* MoAg in Cmmm, -1.5% uniaxial strain along [100]: DFT-PBEsol N(E) within ~0.2 eV of E$_F$ 0.664 states/eV per atom, Fermi-surface average of v$_F$ 5.646 10⁵ m/s
* zincblende Sn$_{0.5}$Ge$_{0.5}$: DFT (LDA) lattice parameter along the a axis 6.057 angstrom, theoretical density 5.718 g cm⁻³, average nearest-neighbour interatomic distance 2.623 angstrom
* ordered Ge$_{0.6}$Si$_{0.4}$ in R3m: DFT-PBE lattice parameter along the a axis 3.982 angstrom, unit cell dimension c 48.74 angstrom, theoretical density 4.080 g cm⁻³, average nearest-neighbour interatomic distance 2.422 angstrom, smallest first-neighbour distance of germanium 2.425 angstrom, longest Ge bond length in the first coordination shell 2.490 angstrom
* 8H-zinc monosulfide: PET-MAD-S 1.6 (machine-learned potential) atomic volume 19.6 Å³ per atom [experimental value: volume = 19.71 Å³/atom (8-layer polytype, diffraction)]